Calculated properties

With HSE06, we obtain for FrLi2Al6Sb3Te6 [P-4m2] a computed minimum vertical gap between the valence and conduction bands of 1.77 eV and a computed SOC-corrected band gap of 1.59 eV.

With HSE06, we obtain for strontium pyrotantalate [Fd-3m] a computed minimum vertical gap between the valence and conduction bands of 3.08 eV. In experiments on Sr2Ta2O7 (Cmcm), the band gap is 4.55 eV (powder).

Calculations on vanadium pentoxide [I4/m] with r2SCAN+D4 yield a computed minimum vertical gap between the valence and conduction bands of 2.64 eV. Experimentally, V2O5 (Pmmn) has a smallest direct gap of 2.3 eV (powder, diffuse reflectance).

Calculations on Rb2CuVTe2Se2 [C2/c] with HSE06 yield a computed minimum vertical gap between the valence and conduction bands of 1.79 eV.

With HSE06, we obtain for SrCaMg4N4 [P-3m1] a computed minimum vertical gap between the valence and conduction bands of 3.07 eV, a computed SOC-corrected band gap of 3.07 eV, a calculated density of 3.42 g cm⁻³ and a decomposition energy (negative if stable) of 3 meV/atom.

With r2SCAN, we obtain for BaRuO3 [Cmcm] a computed minimum vertical gap between the valence and conduction bands of 0.38 eV.

Calculations on BeGa2GeAs4 [I-42m] with HSE06 yield a computed minimum vertical gap between the valence and conduction bands of 1.68 eV and a computed SOC-corrected band gap of 1.24 eV.

With HSE06, we obtain for Ba3Sr9Bi4I4Br8 [P4/mmm] a computed minimum vertical gap between the valence and conduction bands of 1.53 eV, a computed SOC-corrected band gap of 1.21 eV, a calculated density of 4.45 g cm⁻³ and a decomposition energy (negative if stable) of 46 meV/atom.

With r2SCAN, we obtain for tetragonal yttrium pyrogermanate a computed minimum vertical gap between the valence and conduction bands of 4.69 eV.

With HSE06, we obtain for NbTcO6 [P-421m] a computed minimum vertical gap between the valence and conduction bands of 2.63 eV and a computed SOC-corrected band gap of 2.57 eV.

With HSE06, we obtain for Li4ZnGe2Te3S4 [Cc] a computed minimum vertical gap between the valence and conduction bands of 2.71 eV and a computed SOC-corrected band gap of 2.48 eV.

Calculations on As2O3 [P21] with HSE06 yield a computed minimum vertical gap between the valence and conduction bands of 4.43 eV. When As2O3 (monoclinic, P21/c) is measured, the band gap is 4.0 eV.